Computed values

Task: estimate the r2SCAN meta-GGA result for rhombohedral MgZn6Se7 [R3m].
Answer: lowest optical phonon at the zone centre (negative if imaginary) 26.83 cm⁻¹, mean lattice thermal conductivity at 300 K 13.30 W/(m K), lattice thermal conductivity across the c axis at 300 K 14.11 W/(m K) and mean lattice thermal conductivity at 300 K with a single isotope of each element 14.02 W/(m K)

Task: estimate the GLLB-SC result for trigonal PtZr2S3Se3 [P3m1].
Answer: hole mass (harmonic mean over directions) 1.044 m_e

Task: estimate the rVV10 result for monoclinic BiSbSe2Te [P21/m] (under 3 GPa).
Answer: calculated band gap 0.22 eV
As measured, BiSbSe2Te (alloy, R-3m) at ambient pressure has a band gap of 0.26 eV (5 K, onset of infrared transmittance).

Q: What does PBEsol0 give for rhombohedral Sr4SnS5 [R-3m]?
A: The bulk modulus is 57 GPa.

Q: What does DFT (PBEsol) give for monoclinic molybdenum diarsenide [C2/m] (-0.8% (001) biaxial strain)?
A: The volume is 16.4 Å³/atom.
As measured, unstrained MoAs2 (C2) has a volume of 16.77 Å³/atom (diffraction).

Q: What does DFT (PBEsol) give for Cs5AgO2Te [P4/mmm]?
A: The bulk modulus is 20 GPa.

Q: What does SCAN give for TaGaAl2 [I4/mmm]?
A: The formation energy is -0.35 eV/atom.

Task: estimate the DD-PBE0 result for monoclinic hafnium trisulfide [P21/m] (-4.5% [010] uniaxial strain, lateral dimensions fixed).
Answer: calculated smallest direct gap 1.417 eV
When HfS3 (monoclinic ZrSe3-type, P21/m) is measured, the smallest direct gap is 2.3 eV (nanostructure, UV-vis-NIR absorption).

Q: What does SCAN give for ZrTaMo2 [Fm-3m]?
A: The density of states within about 0.2 eV of the Fermi level is 1.094 states/eV per atom and the mean Fermi velocity is 5.363 10⁵ m/s.

Q: What does DFT (PBEsol) give for Cd3Ag3Al2 [P-62m]?
A: The volume is 19.0 Å³/atom.

Task: estimate the DFT (PBEsol) result for rhombohedral Rb2ScInBr6 [R-3].
Answer: lowest optical phonon at the zone centre (negative if imaginary) 25.80 cm⁻¹, mean electronic relative permittivity 3.958 and long-wavelength refractive index (mean over directions) 1.989

Task: estimate the PET-MAD-S 1.6 (machine-learned potential) result for Ca2TeF2 [I4/mmm].
Answer: bulk modulus 57 GPa

Q: What does DFT (PBEsol) give for cubic In4BiSb3 [P-43m]?
A: The transverse speed of sound in a polycrystal is 1.761 km/s and the elastic Debye temperature is 178.3 K.

Q: What does PET-OMat-S (machine-learned potential) give for rhombohedral Y2Ge [R-3m] (remark: doubtful: it relaxed to a cell whose proportions differ from the given one's by over 8%; without LO-TO splitting)?
A: The highest zone-center phonon is 179 cm-1.

Q: What does r2SCAN meta-GGA give for rhombohedral Al4P2AsSb [R3m] (-1.5% (0001) biaxial strain) (remark: without LO-TO splitting)?
A: The highest zone-center phonon is 444 cm-1.

Task: estimate the TPSS result for Mg2C3 [Pnnm].
Answer: volume 12.7 Å³/atom